Within PBE, cubic Cs2SiF6 (space group Fm-3m, no. 225) (remark: without LO-TO splitting) is found to have a highest-frequency Γ mode without LO–TO splitting of 682 cm-1. When it is measured, the highest zone-centre phonon is 723 cm⁻¹ (powder, infrared absorption in Nujol mull).
Within PBEsol, Ga (space group Cmce) (+3.6% biaxial strain in the (100) plane, other dimensions held) (remark: without LO-TO splitting) is found to have a highest-frequency Γ mode without LO–TO splitting of 209 cm-1. When unstrained Ga (Cmce) is measured, the highest zone-centre phonon is 246 cm⁻¹ (Raman scattering).
CaF2-type CoSi2 (-1.6% biaxial strain parallel to (110)) was studied in GFN1-xTB (tight binding) (remark: without LO-TO splitting), where its highest-frequency Γ mode without LO–TO splitting equals 360 cm-1.
Within PBEsol, elpasolite Cs2LiLaCl6 (space group Fm-3m) (+0.75% shear strain between [001] and [110]) (remark: without LO-TO splitting) is found to have a highest-frequency Γ mode without LO–TO splitting of 275 cm-1.
trigonal TiSiC2 (space group P3m1, no. 156) (+1% biaxial strain parallel to (0001)) was studied in PBEsol (remark: without LO-TO splitting), where its highest-frequency Γ mode without LO–TO splitting equals 794 cm-1.
trigonal ZrTe2 (space group P-3m1, no. 164) (+2% biaxial strain parallel to (0001)) was studied in LDA (remark: without LO-TO splitting), where its highest-frequency Γ mode without LO–TO splitting equals 216 cm-1.
An isolated sheet of PdTe2 (strained -1% along both in-plane axes) was studied in r2SCAN (remark: without LO-TO splitting), where its highest-frequency Γ mode without LO–TO splitting equals 220 cm-1.
alpha-quartz SiO2 (space group P3221) (at 1.5 GPa) was studied in LDA (remark: without LO-TO splitting), where its highest-frequency Γ mode without LO–TO splitting equals 1139 cm-1. Experimentally, SiO2 (P3221) at ambient pressure has a highest zone-centre phonon of 1157 cm⁻¹ (1.5 K, infrared reflectivity fit).
Within PBE, rhombohedral ordered Mg0.5Cd0.5Te (space group R3m, no. 160) (remark: without LO-TO splitting) is found to have a highest-frequency Γ mode without LO–TO splitting of 239 cm-1.
tetragonal NiAg2O4 (space group I41/a, no. 88) was studied in PET-OMAD-S (machine-learned potential) (remark: without LO-TO splitting), where its highest-frequency Γ mode without LO–TO splitting equals 595 cm-1.
Within PET-OMAD-S (machine-learned potential), Li3PTe4 (space group I-42m) (remark: doubtful: it relaxed to a cell whose proportions differ from the given one's by over 8%; without LO-TO splitting) is found to have a highest-frequency Γ mode without LO–TO splitting of 403 cm-1.
SrBiO2I (space group Cmcm) was studied in PET-OMAD-S (machine-learned potential) (remark: without LO-TO splitting), where its highest-frequency Γ mode without LO–TO splitting equals 508 cm-1.